DFT results

At the r2SCAN+rVV10 level, KInSe2 in I-42d shows a formation energy of -1.1 eV per atom.
According to a search for surface states (r2SCAN), calcium metatantalate (CaTa2O6) in Pnma, No. 62 has a calculated intrusion of empty surface bands into the bulk gap of 0.00 eV, a calculated energy by which filled surface states extend into the bandgap of 0.64 eV and a calculated energy range of the band gap covered by surface states of 0.64 eV.
According to GGA-PBEsol, Tb2MgGe2 (terbium magnesium germanide) in P4/mbm, No. 127 has a compression modulus of 79 GPa.
Experimentally, Fe2Hf (MgCu2 type, Fd-3m) has a saturation moment per atom of 0.973 μB. At the r2SCAN meta-GGA level, hexagonal Laves phase Fe2Hf shows a net spin moment of 1.2 Bohr magnetons per atom.
According to r2SCAN meta-GGA, the (021) facet of Zr-Ni-Ga compound Zr2Ni3Ga5 in Cmc21, No. 36 (spin polarization neglected) has a surface formation energy of 1.7 J/m².
At the HSE06 hybrid DFT level, SmBiS3 (samarium bismuth sulfide) in Pnma, No. 62 (remark: 4f levels left out) shows a calculated energy band gap of 2.3 eV.
According to RPBE, the (116) facet of Ca2Pt7AlAs3 (calcium platinum aluminum arsenide) in I-4m2, No. 119 (remark: on (116), next to As, Ca and Pt) has an activation barrier Ea for O2(ads) dissociation calculated with the RPBE functional of 0.473 eV.
At the HSE06 hybrid DFT level, LaCO in C2/m shows a calculated smallest direct gap of 4.34 eV.
At the r2SCAN meta-GGA level, CoNiSi in Pnma shows a V/N of 11 A^3/atom.
At the HSE06+D3 level, barium copper tin selenide (BaCu2SnSe4) in Ama2, No. 40 shows a formation energy of -0.9 eV per atom.
At the derived from HSE06, and from the study of self-trapping (r2SCAN, with the carrier's self-interaction removed), with any spin-orbit correction level, Al5O7(OH) in P63mc shows a calculated conduction band minimum relative to the small hole polaron level, with any spin-orbit correction to Eg of 4.54 eV.
When In2S3 (R-3c) is measured, the volume is 21.83 Å³/atom (diffraction). At the r2SCAN+rVV10 level, diindium trisulfide (In2S3) in R-3c, No. 167 shows a V/N of 22 A^3/atom.
According to r2SCAN+rVV10, the (0001) facet of Sn3Te4 (tin telluride) in R-3m, No. 166 has a vacuum work function of 5.0 eV.
At the r2SCAN+rVV10 level, HfZr4N4 (hafnium zirconium nitride) in I4/m, No. 87 shows a V/N of 13 A^3/atom.
At the r2SCAN+rVV10 level, K3SmCl6 in R3 shows a formation energy of -2.5 eV per atom.
According to r2SCAN meta-GGA, the (101) facet of Hf-V-Ir compound HfVIr in Cmcm, No. 63 has a vacuum work function of 4.0 eV.